Computed values

When MgInAlO4 [R3m] (-1.2% uniaxial strain along [0001]) is calculated with PBEsol, the unit cell dimension a is 3.297 Å, the length of lattice vector c is 24.87 Å, the density ρ is 4.896 g/cm³, the mean nearest-neighbour distance is 1.937 Å, the shortest center-to-vertex distance in the O coordination polyhedron is 1.843 Å and the longest O–X distance (X = first-shell neighbor) is 2.175 Å.
When NiCu3Al4 [P4/mmm] is calculated with PBEsol, the unit cell dimension a is 2.936 Å, the length of lattice vector c is 11.67 Å, the density ρ is 5.899 g/cm³, the mean nearest-neighbour distance is 2.523 Å, the shortest center-to-vertex distance in the Al coordination polyhedron is 2.488 Å and the longest Al–X distance (X = first-shell neighbor) is 2.978 Å.
We ran PBE+D3(BJ) on NdOI [P4/nmm] and found that its unit cell dimension a is 4.044 Å, its length of lattice vector c is 8.913 Å, its density ρ is 6.543 g/cm³, its mean nearest-neighbour distance is 2.682 Å, its shortest center-to-vertex distance in the O coordination polyhedron is 2.323 Å and its longest O–X distance (X = first-shell neighbor) is 2.323 Å. Experiment gives it a = 4.051, c = 9.172 Å.
When TiV2NbO8 [Cmmm] (under biaxial strain of -1.2% in the (100) plane) is calculated with r2SCAN, the unit cell dimension a is 6.548 Å, the lattice constant b is 6.469 Å, the length of lattice vector c is 5.848 Å, the density ρ is 4.969 g/cm³, the mean nearest-neighbour distance is 1.940 Å and the shortest center-to-vertex distance in the Ti coordination polyhedron is 1.932 Å.
We ran PBE on WMoAl10 [P312] (under biaxial strain of -2% in the (0001) plane) and found that its unit cell dimension a is 4.813 Å, its length of lattice vector c is 8.952 Å, its density ρ is 5.082 g/cm³, its mean nearest-neighbour distance is 2.749 Å, its shortest center-to-vertex distance in the Al coordination polyhedron is 2.745 Å and its longest Al–X distance (X = first-shell neighbor) is 2.812 Å.
When TaPtS4 [P2/m] is calculated with r2SCAN+D3(BJ), the unit cell dimension a is 5.660 Å, the lattice constant b is 3.510 Å, the length of lattice vector c is 6.001 Å, the density ρ is 7.025 g/cm³, the mean nearest-neighbour distance is 2.422 Å and the angle between the a and c axes of the conventional cell is 90.27 deg.
When IrRh [P4/mmm] (under biaxial strain of -1.5% in the (001) plane) is calculated with PBE, the unit cell dimension a is 2.678 Å, the length of lattice vector c is 3.905 Å, the density ρ is 17.50 g/cm³, the mean nearest-neighbour distance is 2.678 Å, the shortest center-to-vertex distance in the Ir coordination polyhedron is 2.678 Å and the longest Ir–X distance (X = first-shell neighbor) is 2.720 Å.
When HoFe4P2 [P4_2/mnm] is calculated with PBE, the unit cell dimension a is 7.006 Å and the length of lattice vector c is 3.600 Å.
We ran PBEsol on Sn [Imma] (-3% biaxial strain in the (001) plane) and found that its unit cell dimension a is 5.493 Å, its lattice constant b is 5.771 Å, its length of lattice vector c is 3.235 Å, its density ρ is 7.691 g/cm³, its mean nearest-neighbour distance is 2.922 Å and its shortest center-to-vertex distance in the Sn coordination polyhedron is 2.922 Å. Measurements on unstrained Sn (β, white, I41/amd) find a density of 7298 kg/m³ (298 K).
We ran PBE on Mg3CdS4 [Pm-3m] and found that its unit cell dimension a is 5.310 Å, its density ρ is 3.477 g/cm³ and its mean nearest-neighbour distance is 2.655 Å.
We ran PBE+U on Gd4Pd4Ge3 [C2/c] and found that its unit cell dimension a is 21.59 Å, its lattice constant b is 5.625 Å, its length of lattice vector c is 7.967 Å and its angle between the a and c axes of the conventional cell is 109.3 deg.
When TaNbCN [Cm] (under uniaxial strain of -1.2% in the [100] direction) is calculated with PBE, the unit cell dimension a is 7.650 Å, the lattice constant b is 3.012 Å, the length of lattice vector c is 5.183 Å, the density ρ is 11.13 g/cm³, the mean nearest-neighbour distance is 2.215 Å and the shortest center-to-vertex distance in the Nb coordination polyhedron is 2.228 Å.
When InSbTe3 [Immm] (at 4 GPa) is calculated with PBE, the unit cell dimension a is 4.293 Å, the lattice constant b is 6.133 Å, the length of lattice vector c is 22.45 Å, the density ρ is 6.959 g/cm³, the mean nearest-neighbour distance is 3.021 Å and the shortest center-to-vertex distance in the Te coordination polyhedron is 2.975 Å.
When Ir3Co7 [P3m1] is calculated with r2SCAN, the unit cell dimension a is 2.623 Å, the length of lattice vector c is 20.38 Å, the density ρ is 13.53 g/cm³, the mean nearest-neighbour distance is 2.489 Å, the shortest center-to-vertex distance in the Co coordination polyhedron is 2.417 Å and the longest Co–X distance (X = first-shell neighbor) is 2.626 Å.
We ran PBE on sodium ferrite [C2/m] (under biaxial strain of +1% in the (100) plane) and found that its unit cell dimension a is 5.348 Å, its lattice constant b is 3.043 Å, its length of lattice vector c is 5.721 Å, its density ρ is 4.183 g/cm³, its mean nearest-neighbour distance is 2.139 Å and its shortest center-to-vertex distance in the Na coordination polyhedron is 2.395 Å. In experiments on unstrained NaFeO2 (phase not stated), the density is 4.05 g/cm³.
When HfCoNiSi6 [P3m1] (at 2.5 gigapascals) is calculated with PBE, the unit cell dimension a is 3.694 Å, the length of lattice vector c is 11.03 Å, the density ρ is 5.917 g/cm³, the mean nearest-neighbour distance is 2.329 Å and the average distance from the Hf site to its 8 nearest neighbors is 2.764 Å.